[DFT-r2SCAN] Sn6S5Se (C2/m), on the lattice of Pb6S5Se (remark: doubtful: the cells may differ in a second way, such as a distortion that only some of them made, so their differences needn't come from the stated change; without LO-TO splitting): top zone-centre optical mode = 209 cm⁻¹
[PET-OMat-S (machine-learned potential)] AsTe2 (C2/m, monoclinic) (remark: without LO-TO splitting): top zone-centre optical mode = 207 cm⁻¹
[DFT-HSE06] CaLaIn4 (Imm2), -2% uniaxial strain along [100]: volume per atom = 28 Å3/atom
[rVV10] OBr2 (I4_1/amd, tetragonal) (remark: without LO-TO splitting): top zone-centre optical mode = 438 cm⁻¹
[DFT (LDA)] TiTaC2 (P4mm, tetragonal) (remark: doubtful: it includes the strain energy of another functional's geometry): E_form = -0.8 eV atom⁻¹
[BEEF-vdW] AgGaSTe (Cc, monoclinic): volume per atom = 27 Å3/atom
[MS-B86bl] RhSn2 (I4/mcm), +1% biaxial strain in the (110) plane: volume per atom = 20 Å3/atom; vs lab value: unstrained RhSn2 (I4/mcm): volume 19.25 Å³/atom (diffraction)
[MS-PBEl] SbGa3N2As2 (P3m1): volume per atom = 17 Å3/atom
[DFT-PBEsol] CaCo2SiP (I4mm): computed band gap = 0.0 eV
[PET-OMat-S (machine-learned potential)] Eu4Pt (P2/m, monoclinic): G_Hill = 8.77 GPa, Hill-averaged Young's modulus = 22.61 GPa, isotropic Poisson ratio (VRH) = 0.289, aggregate compressional wave velocity VP = 2.095 km/s, transverse wave speed cT in a polycrystalline solid = 1.141 km/s, ΘD (elastic) = 111.2 K
[vdW-DF2] quaternary Heusler TiFeCoAl: volume per atom = 13 Å3/atom
[HSE12] Cd2La2CuAgP4 (Cm, monoclinic): volume per atom = 22 Å3/atom
[DFT-PBEsol] Al3GaPAsSb2 (Amm2, orthorhombic): E_form = -0.2 eV atom⁻¹
[DFT-r2SCAN] In2Ga5P3As4 (R3m, rhombohedral): cell parameter a = 4.033 angstrom, unit-cell edge length c = 69.29 angstrom, ρ = 4.955 g/cm³, nearest-neighbor distance averaged over all atoms = 2.440 angstrom
[AM05] PtB2 (Pmmn): electronic DOS in a window of about ±0.2 eV centered on the Fermi energy = 0.314 states/eV per atom
[DFT-HSE06] TaIr2Ga (P4/mmm, tetragonal): electronic DOS in a window of about ±0.2 eV centered on the Fermi energy = 0.316 states/eV per atom, mean carrier speed at the Fermi energy = 8.861 10⁵ m/s
[DFT-r2SCAN] Cu2CdGeSe2Te2 (Fmm2, orthorhombic): E_form = -0.3 eV atom⁻¹
[DFT-HSE06] NbRu2Ge (Fm-3m, cubic), in the HfRu2Ge lattice: electronic DOS in a window of about ±0.2 eV centered on the Fermi energy = 1.184 states/eV per atom, mean carrier speed at the Fermi energy = 2.182 10⁵ m/s
[DFT-PBEsol] NiPt5Fe2 (I4/mmm, tetragonal), (001)-plane biaxial strain: -3.6% (remark: without LO-TO splitting): top zone-centre optical mode = 252 cm⁻¹
[DFT-HSE06] NbHfC (P3m1, trigonal): electronic DOS in a window of about ±0.2 eV centered on the Fermi energy = 0.824 states/eV per atom, mean carrier speed at the Fermi energy = 3.266 10⁵ m/s
[DFT-r2SCAN] SrTa2S5O (Cm, monoclinic): ⟨ε∞⟩ = 7.165, n_avg (long-wavelength limit, mean over directions) = 2.677
[SevenNet-0 (machine-learned potential)] ScGa2Al3 (P-4m2, tetragonal): volume per atom = 18 Å3/atom
[DFT-PBEsol] MgHf2Sn (P4/mmm, tetragonal): E_form = -0.2 eV atom⁻¹
[PET-OMat-S (machine-learned potential)] MnCo2Sn3 (Cmmm, orthorhombic): bulk elastic modulus = 96 GPa
[DFT-r2SCAN] HfAuGa (F-43m): orientationally averaged effective hole mass (harmonic average) = 0.680 mₑ
[DFT-HSE06] SiGe (P6_3mc, hexagonal), (10-10)-plane biaxial strain: -0.5%: computed lowest direct band-gap energy E_dir = 1.267 eV, strain energy Es = 0.678 meV/atom, mean biaxial stress (tension positive) = -1.019 GPa
[DFT-PBEsol] CaIn2SnO6 (R3, rhombohedral), under biaxial strain of +1.5% in the (10-10) plane, other dimensions fixed: strain energy Es = 5.719 meV/atom, mean biaxial stress (tension positive) = 4.549 GPa
[DFT-PBEsol] Sr2As2O2S3 (C2/m, monoclinic): E_form = -1.5 eV atom⁻¹
[HSE03] CaCu4In (F-43m, cubic), uniaxially strained by +1.5% along [001] (remark: without LO-TO splitting): top zone-centre optical mode = 229 cm⁻¹
[DFT-HSE06] Nb2MoRu (Fm-3m, cubic): electronic DOS in a window of about ±0.2 eV centered on the Fermi energy = 0.284 states/eV per atom, mean carrier speed at the Fermi energy = 5.158 10⁵ m/s
[N12] YNi (P2_1/m, monoclinic): volume per atom = 20 Å3/atom; vs lab value: YNi (Pnma): volume 20.34 Å³/atom (diffraction)
[DFT-HSE06] MgScIrRh (F-43m, cubic): c44 = 82.45 GPa, isotropic Poisson ratio (VRH) = 0.284, aggregate compressional wave velocity VP = 5.172 km/s, transverse wave speed cT in a polycrystalline solid = 2.842 km/s, ΘD (elastic) = 377.7 K